Computed values

With r2SCAN+rVV10, we obtain for BaZn2O3 (Cmc2_1, no. 36) a formation energy from the elements of -2.1 eV atom⁻¹.
Calculations on MgV2O4 (I4_1/a, no. 88) with r2SCAN+U yield a formation energy from the elements of -2.7 eV atom⁻¹.
Calculations on Nd3AlO6 (Cmc21) with HSE06+D3 yield a formation energy from the elements of -3.5 eV atom⁻¹.
Calculations on La3Ni3Zn (Cmcm, no. 63) with r²SCAN yield a formation energy from the elements of -0.3 eV atom⁻¹.
With r²SCAN, we obtain for Ta5NbC6 (C2/m, no. 12) a formation energy from the elements of -0.7 eV atom⁻¹.
Calculations on LiMg6Rh (I4/mmm, no. 139) with r²SCAN yield a formation energy from the elements of -0.2 eV atom⁻¹.
As measured, Cu2ZnSnS4 (I-4) has a formation enthalpy of -468 kJ/mol, or -0.606 eV per atom (at 298 K, by reaction calorimetry from simple sulphides). Calculations on Cu2ZnSnS4 (Pmn2_1, no. 31) with r²SCAN yield a formation energy from the elements of -0.6 eV atom⁻¹.
Experiment gives MoB (I41/amd) a formation enthalpy of -104 kJ/mol (at 298 K). Calculations on β-MoB with r²SCAN yield a formation energy from the elements of -0.5 eV atom⁻¹.
With r2SCAN+rVV10, we obtain for Mg3Nb2O8 (Cmce, no. 64) a formation energy from the elements of -3.0 eV atom⁻¹.
Calculations on KHfTe2 (R-3m, no. 166) (spin polarization neglected) with r2SCAN+rVV10 yield a formation energy from the elements of -1.1 eV atom⁻¹.
With r²SCAN, we obtain for Ba2Sc2O5 (Ima2, no. 46) a formation energy from the elements of -3.4 eV atom⁻¹.
With r²SCAN, we obtain for ScGeO (P4/nmm) a formation energy from the elements of -2.2 eV atom⁻¹.
With HSE06+D3, we obtain for YInTe3 (Cmc2_1, no. 36) a formation energy from the elements of -0.9 eV atom⁻¹.
With r²SCAN, we obtain for Zn3Al2Te6 (R3, no. 146) a formation energy from the elements of -0.6 eV atom⁻¹.
Calculations on Ba2Ag2Se3 (C2/m, no. 12) with r2SCAN+rVV10 yield a formation energy from the elements of -1.4 eV atom⁻¹.
Calculations on TlNbCl6 (C2/c, no. 15) with r2SCAN+rVV10 yield a formation energy from the elements of -1.5 eV atom⁻¹.
Calculations on CuCdGaS3 (Cm) with r2SCAN+rVV10 yield a formation energy from the elements of -0.7 eV atom⁻¹.
With r²SCAN, we obtain for Fe8Ir (I4/mmm, no. 139) a formation energy from the elements of -0.1 eV atom⁻¹.
Experimentally, SiO2 (alpha quartz, P3121) has a formation enthalpy of -910.94 kJ/mol. With r²SCAN, we obtain for SiO2 (I-42d) a formation energy from the elements of -3.0 eV atom⁻¹.
When TiCu (P4/nmm) is measured, the formation enthalpy is -22.25 kJ/mol (calorimetry). With r²SCAN, we obtain for γ-TiCu (P4/nmm, no. 129) a formation energy from the elements of -0.1 eV atom⁻¹.
Calculations on Li2SrZn2Si2 (R-3m, no. 166) with GGA-PBEsol yield a formation energy from the elements of -0.4 eV atom⁻¹.
Calculations on Na3InO3 (P-1, no. 2) with r²SCAN yield a formation energy from the elements of -1.6 eV atom⁻¹.
In experiments on Se (amorphous, vitreous), the formation enthalpy is 5 kJ/mol (298 K). With r²SCAN, we obtain for trigonal Se (P3_121, no. 152) a formation energy from the elements of 0.0 eV atom⁻¹.
With r2SCAN+rVV10, we obtain for CdSnSb2 (I-42d, no. 122) a formation energy from the elements of -0.1 eV atom⁻¹.
With r²SCAN, we obtain for CuAl2-type Ta2Ni a formation energy from the elements of -0.3 eV atom⁻¹.
With r²SCAN, we obtain for Cs2PaF6 (Cmcm, no. 63) a formation energy from the elements of -3.7 eV atom⁻¹.
Experimentally, Ag2Se (P212121) has a formation enthalpy of -38 kJ/mol (298 K). Calculations on Ag2Se (Pnma, no. 62) with r²SCAN yield a formation energy from the elements of -0.1 eV atom⁻¹.
With r²SCAN, we obtain for YAg3 (I4/mmm, no. 139) a formation energy from the elements of -0.2 eV atom⁻¹.
With r²SCAN, we obtain for Hf4TaN4 (I4/m, no. 87) a formation energy from the elements of -1.6 eV atom⁻¹.
Calculations on ThScSn (I4/mmm, no. 139) with GGA-PBEsol yield a formation energy from the elements of -0.5 eV atom⁻¹.
With r²SCAN, we obtain for AlGe (Pnnm, no. 58) a formation energy from the elements of 0.0 eV atom⁻¹.
Calculations on La2PbSi2 (Cmmm) with r²SCAN yield a formation energy from the elements of -0.8 eV atom⁻¹.